| compound | space group | functional | V/N [Å3/atom] | measured |
|---|---|---|---|---|
| cubic Sc3HgO | Pm-3m | r²SCAN+rVV10 | 16.8 | - |
| cubic Li2PtAl | F-43m | r2SCAN | 13.6 | volume = 13.47 Å³/atom (diffraction) |
| tetragonal SmHf2N3 | I4/mmm | r2SCAN | 13.0 | - |
| triclinic RuIrSb4C6O6F26 | P1 | r²SCAN+rVV10 | 15.0 | - |
| rhombohedral CuGa31Sb8As24 | R3m | r²SCAN+rVV10 | 23.8 | - |
| CaCu6Ge2 | I4/mmm | r²SCAN+rVV10 | 14.5 | - |
| ThAs | Fm-3m | r2SCAN | 27.1 | volume = 26.62 Å³/atom (diffraction) |
| HoFeO3 | Pnma | HSE06 | 11.1 | volume = 11.22 Å³/atom (diffraction) |
| Bi3Te2Se | P-3m1 | r²SCAN+rVV10 | 33.3 | - |
| Zr3Sb | Pm-3n | r²SCAN+rVV10 | 21.9 | - |
| CsCl-type cobalt aluminide | - | r2SCAN | 11.4 | - |
| orthorhombic Ca2PtN2 | Immm | r2SCAN | 15.0 | - |
| orthorhombic Sc7SbS5 | Cmcm | r2SCAN | 19.1 | - |
| Ga15NbSe40 | P1 | r²SCAN+rVV10 | 25.7 | - |
| tetragonal Hf2TiN3 | I4/mmm | PBEsol | 10.8 | - |
| GdFeO3-type lanthanum titanium trioxide | - | r²SCAN+U | 12.6 | volume = 12.52 Å³/atom (diffraction) |